Computed values

Q: What does HSE03 give for F substituting for O (site 2 of 2) in 9R-BaRuO3 (R-3m) (1 in 18) (remark: doubtful: the cell isn't fully relaxed)?
A: The near-Fermi-level density of states (DOS, window half-width ≈ 0.4 eV) is 0.326 states/eV per atom.

Q: What does hybrid DFT (HSE06) give for tetragonal ordered Mo0.5W2.5Si (P-4m2, no. 115)?
A: The calculated bandgap energy is 0.00 eV.

Task: estimate the DFT (r2SCAN) result for Pt(Pd) (next to 4 Ag and 8 Pd) in tetragonal HfPd6Ag (P4/mmm, no. 123) (1 of 24 replaced).
Answer: near-Fermi-level density of states (DOS, window half-width ≈ 0.4 eV) 0.727 states/eV per atom

Task: estimate the hybrid DFT (HSE06) result for Ag(Zn) in wurtz-kesterite CZSiS (1 of 4 replaced).
Answer: calculated widest band gap in the vicinity of the Fermi level 2.887 eV and calculated E_gap (HOMO-LUMO) 0.000 eV
When undoped Cu2ZnSiS4 (orthorhombic wurtz-stannite, Pmn21) is measured, the optical gap is 3.25 eV (optical band edge).

Task: estimate the hybrid DFT (HSE06) result for a (100)-oriented tetragonal Pt5Cu4 surface (I4/mmm, no. 139) (slab thickness = 8.1 Å).
Answer: calculated bandgap energy 0.00 eV

Task: estimate the DFT (r2SCAN) result for trigonal Co3PtPd2 (P3m1, no. 156).
Answer: near-Fermi-level density of states (DOS, window half-width ≈ 0.4 eV) 0.924 states/eV per atom, spin polarization near the Fermi level -65.85 % and highest spin magnetic moment among all atomic sites 2.153 μ_B

Q: What does r2SCAN+D3(BJ)-ATM give for orthorhombic ordered Hf0.5Zr0.5NbSn (Fmm2, no. 42)?
A: The calculated bandgap energy is 0.00 eV.

Task: estimate the hybrid DFT (HSE06) result for the (110) surface of Ca5Mg4Y (P4/mmm) (10.9 Å film) (remark: doubtful: it includes the strain energy of another functional's geometry).
Answer: surface energy per unit area 0.56 J/m2

Q: What does EV93 give for Ga(Fe) (next to 9 Ni and 3 Pd) in monoclinic Fe3CoPd2Ni6 (Pm, no. 6) (1 of 6 replaced)?
A: The near-Fermi-level density of states (DOS, window half-width ≈ 0.4 eV) is 0.737 states/eV per atom, the spin polarization near the Fermi level is -53.04 %, the total magnetic moment per cell is 26.43 μ_B and the highest spin magnetic moment among all atomic sites is 3.017 μ_B.

Task: estimate the BEEF-vdW result for Re(Cu) (site 2 of 2) in kesterite-type copper zinc tin sulphide (1 of 8 replaced) (remark: doubtful: it includes the strain energy of another functional's geometry).
Answer: substitutional energy 2.87 eV

Q: What does DFT (r2SCAN) give for hexagonal H4FeNBr3 (P6_3, no. 173)?
A: The a is 7.529 Å and the c-axis lattice parameter is 6.279 Å.
Measurements on it find a = 7.398, c = 6.331 Å (295 K, powder neutron diffraction).

Task: estimate the DFT (PBEsol) result for a neutral Ti vacancy in TiRuAl5 (P4/mmm) (28-atom cell, from the pure elements).
Answer: formation enthalpy 1.66 eV